| crystal | space group | system | method | remark | calculated energy band gap [eV] | observed |
|---|---|---|---|---|---|---|
| monoclinic Cu4Cd2SiGeS8 | Pm, monoclinic | - | r2SCAN+rVV10 | - | 1.1 | - |
| rhombohedral KNbO3 | R3m | +1.5% uniaxial strain along [1-100] | hybrid DFT (HSE06) | - | 3.4 | - |
| In3Ga2AlAs6 | P3m1 | - | DFT (PBEsol) | - | 0.0 | - |
| orthorhombic Sr2CuO3 | Immm, orthorhombic | - | hybrid DFT (HSE06) | - | 0.0 | band gap 1.5 eV (single-chain cuprate) |
| BaSnO3 | Imma | - | DFT-LDA | - | 0.9 | BaSnO3 (cubic perovskite, Pm-3m): band gap 2.99 eV (single crystal, 298 K, indirect, melt-grown, undoped, optical absorption) |
| monoclinic BiO2 | C2/c, monoclinic | - | DFT-LDA | - | 1.3 | band gap 2.0 eV (powder) |
| monoclinic Ti2MoS5Se | Cm, monoclinic | on the lattice of W2MoS5Se | HSE06+D3(BJ) | - | 0.0 | - |
| trigonal AcCuSeO6 | P312, trigonal | - | r2SCANh | - | 2.1 | - |
| cubic Mo6PtIr | Pm-3, cubic | - | vdW-DF-C09 | - | 0.0 | - |
| trigonal RbLi2ScAs2 | P-3m1, trigonal | - | HSE03 | - | 1.3 | - |
| SnGeSTe | R3m | +0.8% biaxial strain in the (0001) plane | evGW0@r2SCAN | doubtful: the gap is so narrow that the bands may be crossed or inverted | 0.1 | - |
| Mg2SeTe | I-42d | at 3 GPa | HLE16 | - | 3.7 | - |
| tetragonal HfZrRu2Sn2 | P-4m2, tetragonal | - | hybrid DFT (HSE06) | - | 0.0 | - |
| tetragonal RuCu3Al4 | P4/mmm, tetragonal | - | hybrid DFT (HSE06) | - | 0.0 | - |
| rhombohedral CsBrF2 | R-3m, rhombohedral | +1.5% biaxial strain in the (0001) plane | hybrid DFT (HSE06) | - | 4.8 | - |
| B2 PdCu | Pm-3m, cubic | -0.5% biaxial strain in the (111) plane | DFT (r2SCAN) | - | 0.0 | unstrained PdCu (Pm-3m): band gap 0 eV (metallic, no gap) |
| rhombohedral ScGa2Al2N5 | R3m, rhombohedral | -1% biaxial strain in the (0001) plane | GW (G0W0 from HSE06) | - | 4.1 | - |
| Sn2Pb3GeTe6 | P1 | - | DFT (PBEsol) | - | 0.3 | - |
| monoclinic InGeS3 | C2/m, monoclinic | -3% biaxial strain in the (001) plane, other dimensions held | TASK | - | 1.7 | - |
| trigonal Zr6CN5 | P-3m1, trigonal | on the lattice of Ti6CN5 | r2SCAN+SOC | - | 0.0 | - |
| orthorhombic SiGe | Fmmm, orthorhombic | -1.5% biaxial strain in the (001) plane | DFT (PBEsol) | - | 0.0 | Si0.5Ge0.5 (alloy, amorphous): optical gap 1.45 eV (film, hydrogenated a-Si,Ge:H, about 50 at.% Ge, glow discharge, Tauc plot) |
| cubic LiTiPtIn | F-43m, cubic | - | hybrid DFT (HSE06) | - | 1.4 | - |
| monoclinic SiSn | Cm, monoclinic | at 3 GPa | HSEsol | doubtful | 0.2 | - |
| monoclinic GeSi7 | Cm, monoclinic | - | evGW0@r2SCAN | - | 1.2 | - |
| monoclinic SrH2PbO2BrCl | Cm, monoclinic | +2% uniaxial strain along [100] | r2SCANh | - | 4.4 | - |
| hexagonal Tl3PO4 | P6_3, hexagonal | - | hybrid DFT (HSE06) | - | 3.4 | - |
| tetragonal AgCd2InS4 | I-42m, tetragonal | at 1.5 GPa | evGW0@PBEsol | - | 1.6 | - |
| Cu2In4SbPS4 | C222 | - | hybrid DFT (HSE06) | - | 0.6 | - |
| orthorhombic Rb3CuI2 | Immm, orthorhombic | - | hybrid DFT (HSE06) | - | 2.7 | - |
| BeO | P63/m | - | evGW0@PBEsol | - | 9.3 | BeO (P63mc): band gap 10.4 eV |
| tetragonal MgNiPdAl | I4/mmm, tetragonal | - | LAK | - | 0.0 | - |
| RbSnInBr4Cl2 | C2 | -1.6% biaxial strain in the (001) plane | hybrid DFT (HSE06) | - | 3.0 | - |